We ran HSEsol on CsCl-type NiMn (remark: without LO-TO splitting) and found that its highest optical phonon frequency at Γ is 266 1/cm.
When Cu2CdSnS2Se2 (C2) ((001)-plane biaxial strain: -0.75%) is calculated with DFT (PBEsol) (remark: without LO-TO splitting), the highest optical phonon frequency at Γ is 324 1/cm.
We ran DFT (LDA) on Ca2N2S (C2/c) (remark: without LO-TO splitting) and found that its highest optical phonon frequency at Γ is 1605 1/cm.
We ran DFT (PBEsol) on CdIn2GeO6 (R3) (remark: without LO-TO splitting) and found that its highest optical phonon frequency at Γ is 624 1/cm.
When InAlBSb3 (P3m1) is calculated with MACE-MPA-0 (machine-learned potential) (remark: without LO-TO splitting), the highest optical phonon frequency at Γ is 460 1/cm.
When Hg3SeTe2 (Imm2) is calculated with DFT (PBEsol) (remark: without LO-TO splitting), the highest optical phonon frequency at Γ is 164 1/cm.
When CuAgZnSiSe4 (I-4) is calculated with DFT (r2SCAN) (remark: without LO-TO splitting), the highest optical phonon frequency at Γ is 399 1/cm.
We ran DFT (r2SCAN) on GaSbO4 (C2/m) (remark: without LO-TO splitting) and found that its highest optical phonon frequency at Γ is 932 1/cm.
We ran PET-OMAD-S (machine-learned potential) on Mg4RhAg (P4/mmm) (P = 1.5 GPa) (remark: without LO-TO splitting) and found that its highest optical phonon frequency at Γ is 343 1/cm.
When Hg2Ge2P3Sb (C2) is calculated with PET-MAD-S 1.6 (machine-learned potential) (remark: without LO-TO splitting), the highest optical phonon frequency at Γ is 352 1/cm.
We ran HSE12 on CaMg5As4 (P-3m1) (remark: without LO-TO splitting) and found that its highest optical phonon frequency at Γ is 292 1/cm.
When HP1-SiS2 (P21/c) is calculated with r2SCAN+D3(BJ) (remark: without LO-TO splitting), the highest optical phonon frequency at Γ is 606 1/cm. Experiment gives SiS2 (bulk chain structure of edge-sharing tetrahedra, Ibam) a highest zone-centre phonon of 630 cm⁻¹ (Raman).
When LaFClI (R3m) is calculated with PET-MAD-S 1.6+D3(BJ) (machine-learned potential) (remark: without LO-TO splitting), the highest optical phonon frequency at Γ is 298 1/cm.
When cubic CaHfF6 is calculated with DFT (r2SCAN) (remark: without LO-TO splitting), the highest optical phonon frequency at Γ is 641 1/cm.
When Ba2PdLi (R3m) (in the Ba2NiLi lattice) is calculated with hybrid DFT (HSE06) (remark: doubtful: differences from other cells or methods may come from unequal k-meshes, smearings or other settings; without LO-TO splitting), the highest optical phonon frequency at Γ is 327 1/cm.
We ran PET-OMat-S (machine-learned potential) on NiCo3 (Pm-3m) (remark: without LO-TO splitting) and found that its highest optical phonon frequency at Γ is 251 1/cm.